At the r²SCAN level, Ca3Mg [P4/mmm, tetragonal] shows a net spin moment of 0.00 μB per atom.
According to r²SCAN, ordered Cs0.5Li0.5InBr3 [F-43m, cubic] has an E_f of -1.31 eV per atom.
According to r²SCAN, KTlI2 [R-3m, rhombohedral] has a net spin moment of 0.00 μB per atom.
According to r2SCAN+U, Li4CrBr6F [F-43m, cubic] has a largest atomic magnetic moment of 2.92 μB, a saturation magnetization of 0.00 T and an energy by which FM order is favored over the best competing order of -2 meV per magnetic atom.
According to AFQMC on cohesion (with the RPA's size correction), cubic Ca2Si has an AFQMC cohesive energy of 3.28 eV per atom and a fraction of the cohesive energy due to electron correlation of 38 %.
At the r2SCAN+rVV10 level, KF [Fm-3m, cubic] shows a volume per atom of 18.4 A^3/atom. As measured, it has a volume of 19.11 Å³/atom (diffraction).
At the an optimally tuned hybrid (PBE-based) level, Ca3MgSi2O8 [P21/c, monoclinic] shows a calculated smallest vertical gap minus fundamental gap at the optimally tuned hybrid level of 0.04 eV, a tuned short-range Hartree–Fock exchange fraction of 34.8 % and a spread Ω of the Wannier function used in the optimal tuning of 0.94 Å².
According to RPBE, the (010) surface of NbNiB [Cmcm] has a DFT (RPBE) adsorption energy for O* of -0.88 eV.
At the PBE level, V2Ga [I4/mcm, tetragonal] shows a largest atomic magnetic moment of 0.38 μB, a saturation magnetization of 0.00 T, a magnitude of the spin polarisation P at the Fermi energy of 0.0 % and an energy by which FM order is favored over the best competing order of -3 meV per magnetic atom.
According to PBEsol, Li5CSe2 [C2/m, monoclinic] has an E_f of -0.92 eV per atom.
According to r2SCAN+U, SrCo2PtO6 [P312, trigonal] has a crystal density of 6.39 g/cm³ and a ΔE vs. competing phases of 3 meV/atom.
At the PBE level, Mg6SiSb2Te [P1, triclinic] shows an E_f of -0.37 eV per atom.
According to PBE force theorem, mean field, CoAlBO4 [I-4, tetragonal] (transition: Néel) has a Néel temperature in the mean-field approximation (force theorem) of 36 K.
According to r2SCAN+rVV10, Pb2(SO4)F2 [C2/m, monoclinic] has an E_f of -1.84 eV per atom.
At the r²SCAN level, TaWB8 [R3m, rhombohedral] shows a volume per atom of 8.2 A^3/atom.
According to PBE, NdIrCuGe2 [P4/nmm] (remark: 4f moments left out) has a net spin moment of 0.00 μB per atom.